Computed values

When Fe2Ga(AsO4)3 (No. 5) is calculated with HSE06, the computed energy band gap is 4.51 eV.

We ran r2SCAN on BaAu4Zn6 (No. 187) and found that its crystal density is 10.65 g/cm3, its energy above the lowest-energy combination of other phases is 45 meV per atom, its cohesion energy is 2.59 eV per atom and its N(EF) is 0.45 per eV per atom.

When BaBiO3 (R-3) is calculated with r2SCAN, the mean atomic volume is 18.1 Å3/atom. In the lab, BaBiO3 (C2/m) shows a volume of 16.51 Å³/atom (diffraction).

We ran r2SCAN on Y2CoGe4 (No. 38) and found that its heat of formation is -0.65 eV per atom.

When Ca3Cd2O5 (No. 71) is calculated with G0W0 with the Bethe-Salpeter equation (from r2SCAN) (remark: estimated for the indirect exciton, with the direct one at 3.10 eV), the computed optical gap E_opt from G_0W_0 plus the Bethe-Salpeter equation is 2.92 eV.

We ran r2SCAN on CsSc6Ta6Ge3C6Cl6 (No. 189) (remark: the magnetic order is undecided) and found that its magnetic moment is 0.05 μB/atom.

We ran r2SCAN on a neutral iron vacancy in ScFeRh2 (No. 225) (Fe-rich) and found that its E_f is 1.04 eV.

When CsMn2NbWSi8O24 (No. 3) is calculated with r2SCAN, the crystal density is 3.60 g/cm3, the energy above the lowest-energy combination of other phases is 50 meV per atom and the cohesion energy is 6.21 eV per atom.

When ZrS2 (P21/m) is calculated with r2SCAN+rVV10, the heat of formation is -1.48 eV per atom. In experiments on ZrS2 (P-3m1), the formation enthalpy is -135.3 kcal/mol, or -1.956 eV/atom (298 K).

We ran HSE06 on manganese orthoarsenate (No. 14) (remark: the magnetic order is undecided) and found that its largest atom-resolved magnetic moment is 4.27 μ_B, its net magnetization is 0.34 T and its magnetic energy difference ΔE = E_other − EFM (lowest-energy other order) is -12 meV per magnetic atom.

We ran r2SCAN+U on Rh2O3(II)-type diiron trioxide (No. 60) and found that its bulk modulus B is 215 GPa. Experimentally, Fe2O3 (R-3c) has a bulk modulus of 206.6 GPa (adiabatic).

We ran r2SCAN on Ta2Te3 (No. 166) and found that its computed minimum direct band gap is 0.45 eV and its bandgap calculated with spin–orbit coupling (SOC) is 0.14 eV.

When BaPbTe2(100) surface (No. 227) is calculated with r2SCAN, the γ_surf is 0.23 J/m2.

We ran r2SCAN on discandium carbide(01-13) surface (No. 164) and found that its work function Φ is 3.13 eV.

When selenious anhydride (No. 19) is calculated with r2SCAN+D4, the crystal density is 4.18 g/cm3 and the energy above the lowest-energy combination of other phases is 24 meV per atom. In the lab, SeO2 (selenolite, tetragonal, P42/mbc) shows a density of 4.161 g/cm³ (299 K, X-ray diffraction).

We ran HSEsol on NaLi6Pb8Cl24 (No. 2) and found that its computed energy band gap is 2.06 eV.

We ran r2SCAN on TiTcGe (No. 189) and found that its modulus of rigidity (G) is 108 GPa and its Young's modulus is 275 GPa.

We ran r2SCAN+rVV10 on NaGa5S8 (No. 111) and found that its heat of formation is -0.89 eV per atom.

We ran r2SCAN on LiCu3SiSe4 (No. 62) and found that its crystal density is 5.21 g/cm3, its energy above the lowest-energy combination of other phases is 46 meV per atom and its cohesion energy is 3.60 eV per atom.

We ran r2SCAN on Ti6IrPt6Ge2As5 (No. 1) and found that its crystal density is 9.88 g/cm3, its energy above the lowest-energy combination of other phases is 20 meV per atom and its cohesion energy is 5.46 eV per atom.

We ran r2SCAN on KLaMgTeO6 (I-4) and found that its mean atomic volume is 12.4 Å3/atom.

We ran r2SCAN on Ir7Si17 (No. 225) and found that its bulk modulus B is 178 GPa.

When LiIrSi2O6(021) surface (No. 15) is calculated with r2SCAN, the E_vac − E_VBM is 5.46 eV.

When Sc3Hf2Ni2Cu3Sn5 (No. 5) is calculated with r2SCAN, the heat of formation is -0.61 eV per atom.